Calculated properties

## Ba2Ge3 [No. 44]
DFT (PBEsol) results
ΔHf: -0.48 eV/atom

## Mg2SrCO [No. 156]
SevenNet-l3i5 (machine-learned potential) results
ΔHf: -0.74 eV/atom

## PtHfSe4 [No. 10]
PET-MAD-S 1.6 (machine-learned potential) results
remark: doubtful: it includes the strain energy of another functional's geometry
ΔHf: -0.90 eV/atom

## Al2Zr5C3 [No. 166]
DFT (PBE) results
ΔHf: -0.77 eV/atom

## SiTeBr2 [C2/m]
PET-OMat-S (machine-learned potential) results
remark: doubtful: it includes the strain energy of another functional's geometry
ΔHf: -0.12 eV/atom

## Al3PAs2 [No. 8]
PET-MAD-S 1.6+D3(BJ) (machine-learned potential) results
ΔHf: -0.63 eV/atom

## Al3Ir [No. 221]
DFT (PBE) results
ΔHf: -0.45 eV/atom

## Mo2SSe3, 2D form
DFT (PBE) results
ΔHf: -0.73 eV/atom

## 2H-TaS2 [No. 194]
r²SCAN+rVV10 results
ΔHf: -1.26 eV/atom
measured: formation enthalpy = -354 kJ/mol (powder, Kubaschewski's thermochemical tables)

## B2Te5 [No. 87]
rev-vdW-DF2 results
ΔHf: 0.24 eV/atom

## SnPbCu2Te5 [No. 156]
DFT-LDA results
ΔHf: -0.08 eV/atom

## PbTiCa2O6 [No. 123]
DFT (PBEsol) results
ΔHf: -2.33 eV/atom